DFT results

[SevenNet-l3i5 (machine-learned potential)] NiAs-type MnTe (remark: doubtful: it relaxed to a cell whose proportions differ from the given one's by over 8%): atomic volume = 22.8 Å³/atom [experimental value: volume = 25.20 Å³/atom (diffraction)]
[MS2] ordered Si0.5Sn0.5 (space group P-3m1): atomic volume = 26.3 Å³/atom
[DFT (PBE)] Hg6S5Se (space group P3m1): atomic volume = 27.7 Å³/atom
[DFT (PBE)] ZnGaInO4 (space group R3m), +1.6% biaxial strain in the (0001) plane: atomic volume = 12.3 Å³/atom
[SevenNet-0 (machine-learned potential)] Pt2Ru2GeSi3 (space group Pm): atomic volume = 14.8 Å³/atom
[SevenNet-0 (machine-learned potential)] AlScO3 (space group R-3), R3 order with 64% unlike pairs: atomic volume = 10.3 Å³/atom [experimental value: AlScO3 (Pnma): volume = 9.30 Å³/atom (293 K, diffraction)]
[DFT (PBEsol)] Gd2SiMoO8 (space group I-4): atomic volume = 11.8 Å³/atom
[DFT (PBEsol)] ZnNiZr6 (space group Pm-3), -0.8% uniaxial strain along [111]: atomic volume = 19.4 Å³/atom
[DFT-LDA] NbNiSi (space group F-43m), at 1.5 GPa: atomic volume = 14.3 Å³/atom
[DFT-LDA] Fe (space group Im-3m): atomic volume = 10.4 Å³/atom [experimental value: volume = 11.78 Å³/atom (diffraction)]
[DFT (PBE)] Dy2FeSn3 (space group P63/mmc): atomic volume = 23.2 Å³/atom
[DFT (PBEsol)] Mn3GaN (space group Pm-3m): atomic volume = 10.3 Å³/atom [experimental value: volume = 11.85 Å³/atom (diffraction)]
[PET-MAD-S 1.6 (machine-learned potential)] NbAgLi2O4 (space group P-6m2), at 12 GPa: atomic volume = 11.4 Å³/atom
[MACE-MPA-0 (machine-learned potential)] ordered Hf0.5Ti0.5Se2 (space group R-3m): atomic volume = 20.8 Å³/atom
[PET-MAD-S 1.6 (machine-learned potential)] W6Ta (space group I4/mmm), -1.5% biaxial strain in the (001) plane: atomic volume = 15.9 Å³/atom
[PW91] InPdSi (space group I4mm): atomic volume = 18.7 Å³/atom
[BLYP] GaInO3 (space group R-3): atomic volume = 12.2 Å³/atom [experimental value: GaInO3 (P63/mmc): volume = 11.42 Å³/atom (diffraction)]
[DFT (PBEsol)] TaHfPb2O6 (space group P4/mmm), -0.5% biaxial strain in the (001) plane: atomic volume = 13.5 Å³/atom
[BLYP] cubic Ag2O, -1.5% biaxial strain in the (001) plane: atomic volume = 19.9 Å³/atom [experimental value: unstrained Ag2O (Pn-3m): volume = 17.98 Å³/atom (diffraction)]
[DFT (PBEsol)] Al4TaTi (space group Amm2), -1% uniaxial strain along [010]: atomic volume = 15.6 Å³/atom
[PET-OMat-S (machine-learned potential)] ordered MgSn0.5Ge0.5N2 (space group Pc): atomic volume = 13.2 Å³/atom
[SevenNet-l3i5 (machine-learned potential)] La2YAl3O9 (space group P-3m1), +0.8% uniaxial strain along [11-20]: atomic volume = 10.9 Å³/atom
[PET-OMAD-S (machine-learned potential)] MnP-type NiSi, -0.5% biaxial strain in the (100) plane: atomic volume = 11.8 Å³/atom [experimental value: unstrained NiSi (Pnma): volume = 12.15 Å³/atom (diffraction)]
[PET-OMat-S+D3(BJ) (machine-learned potential)] AuAgS (space group Cmcm), +1.5% biaxial strain in the (001) plane: atomic volume = 19.9 Å³/atom